Computed values

Zn2HfO4 (C2/m) by r2SCAN+D3(BJ)-ATM => volume 12.6 Å³ per atom
MnFe (Cmmm) by GGA-PBEsol (remark: doubtful) => volume 10.4 Å³ per atom
ordered Sc₀.₅Al₀.₅N (P4/mmm), pressurized to 6 GPa by GGA-PBEsol => volume 9.7 Å³ per atom
LiCu₂Ni (P4/mmm) by HSE => volume 11.5 Å³ per atom
yuanjiangite (AuSn), under uniaxial strain of +1% in the [0001] direction by BLYP => volume 26.2 Å³ per atom; vs measured: unstrained AuSn (P63/mmc): volume 22.35 Å³/atom (diffraction)
K3In2GaO6 (C2/m) by GGA-PBEsol => volume 13.6 Å³ per atom
GeSbO₂I (I4mm) by GGA-PBEsol => volume 18.5 Å³ per atom
Ga₅Al₂P₄As₃ (R3m) by GGA-PBEsol => volume 21.3 Å³ per atom
ZnGa2GeN4 (Pm) by optB86b-vdW => volume 11.7 Å³ per atom
Ti₂PdNiZn₂In₂ (P4̄m2) by GGA-PBEsol => volume 15.4 Å³ per atom
ordered In₀.₅Ga₀.₂₅Al₀.₂₅As₀.₂₅P₀.₇₅ (Cm) by r²SCAN => volume 23.5 Å³ per atom
Na₂SnH₆ (Fm3̄m) by r2SCAN+SOC => volume 12.2 Å³ per atom
WTi5C6 (P-6m2) by GGA-PBEsol => volume 10.4 Å³ per atom
Si₂GeS₆ (Fdd2) by GGA-PBEsol => volume 25.8 Å³ per atom
NiAl₂ (Fm3̄m) by BLYP => volume 15.9 Å³ per atom
IrGe (P2₁3) by GGA-PBEsol => volume 14.4 Å³ per atom; vs measured: IrGe (Pnma): volume 15.37 Å³/atom (diffraction)